Computed values

| Compound | Space group | Case | Theory | Remark | Result | experimental value |
|---|---|---|---|---|---|---|
| BSb | - | two-dimensional (2D) nanosheet | PET-MAD-S 1.6+D3(BJ) (machine-learned potential) | - | mean in-plane Young's modulus of the sheet 92.98 N/m | - |
| PdNi | R-3m, No. 166 | - | DFT-LDA | - | volume 12.4 Å³ per atom | - |
| InSc2YN4 | I4/mmm, No. 139 | - | r2SCAN+SOC | - | mean electron effective mass 0.36 electron masses | - |
| ZrSe3 | P21/m, No. 11 | uniaxially strained by -0.75% along [100] | rev-vdW-DF2 | - | volume 23.7 Å³ per atom | unstrained ZrSe3 (P21/m): volume = 23.74 Å³/atom (diffraction) |
| InPO4 | P3121, No. 152 | - | r2SCAN meta-GGA | doubtful: the result may have an error that comes from the set-up or the analysis | hole mass (harmonic mean over directions) 6.252 m_e | - |
| Al2GaSb3 | Imm2, No. 44 | - | r2SCAN+rVV10 | - | calculated band gap 1.22 eV | - |
| GaS | R-3m, No. 166 | - | GW (G₀W₀@PBE) | - | calculated band gap 2.41 eV | GaS (3-layer polytype, R-3m): band gap = 2.55 eV (film, room-temperature photoluminescence) |
| TiZnBr6 | R-3, No. 148 | - | PET-MAD-S 1.6 (machine-learned potential) | without LO-TO splitting | highest zone-center phonon frequency 232 cm⁻¹ | - |
| HfTiCN | Cm, No. 8 | uniaxially strained by -0.75% along [010] | PET-OMAD-S (machine-learned potential) | - | energy relative to the unstrained cell 0.759 meV/atom; uniaxial stress, positive in tension -3.052 GPa | - |
| MoWSe2Te2 | P-6m2, No. 187 | +1% isotropic strain within the (0001) plane | rev-vdW-DF2 | - | strain normal to the (0001) plane -0.484 % | - |
| La2Ti2O7 | Cmc21 | - | DFT (PBEsol) | without LO-TO splitting | highest zone-center phonon frequency 799 cm⁻¹ | - |
| CoNa5SO2 | P4/mmm, No. 123 | -0.5% isotropic strain within the (001) plane | PBE0 | - | largest spin moment on one atom 1.942 μB | - |
| HgCdSSe | P3m1, No. 156 | -1% isotropic strain within the (0001) plane | DFT (PBE) | - | calculated band gap 0.00 eV | - |
| MoSeTe | P63mc, No. 186 | - | rev-vdW-DF2 | without LO-TO splitting | highest zone-center phonon frequency 311 cm⁻¹ | - |
| SrLi4Se2I2 | P4/mmm, No. 123 | - | WC | - | volume 27.7 Å³ per atom | - |
| ordered Sc0.5Al0.5N | R-3m, No. 166 | - | PET-MAD-S 1.6+D3(BJ) (machine-learned potential) | - | volume 9.6 Å³ per atom | - |
| Al4B3P7 | Cm, No. 8 | +0.5% isotropic strain within the (001) plane | HSE06@PBE | - | calculated smallest direct gap 1.724 eV | - |
| FeSe | - | two-dimensional (2D) nanosheet | PET-OMat-S (machine-learned potential) | without LO-TO splitting | highest zone-center phonon frequency 314 cm⁻¹ | - |
| TaSe2 | P63/mmc, No. 194 | - | PBE+D3(BJ) | - | density 8.758 g/cm³; mean distance to the nearest neighbour 2.595 Å; lattice constant a 3.422 Å; lattice constant c 12.67 Å; mean distance from the Se site to its 3 nearest neighbours 2.595 Å | density = 8.66 g/cm³ (2H), a = 3.43, c = 12.71 Å (2H) |
| NbTa2K3O9 | P4/mmm, No. 123 | sheared by +6.75% between the [100] and [001] axes | DFT (PBE) | - | calculated band gap 1.49 eV | - |
| Ti2C | Fd-3m | - | DFT (PBE) | - | density of states within about 0.4 eV of the Fermi level 0.528 states/eV per atom | - |
| SnZr2Hf2Se10 | R-3m, No. 166 | - | DFT (PBEsol) | - | formation energy -0.89 eV per atom | - |
| K2TaNbO6 | R3m | - | DFT-LDA | doubtful | mean distance to the nearest neighbour 2.071 Å; shortest distance from K to its first shell of neighbours 2.730 Å; longest distance from K to its first shell of neighbours 2.856 Å | - |
| Si | I-43m, No. 217 | uniaxially strained by +1.2% along [001] | HSE06@PBE | - | calculated smallest direct gap 1.939 eV | unstrained Si (Fd-3m): smallest direct gap = 3.4 eV (300 K) |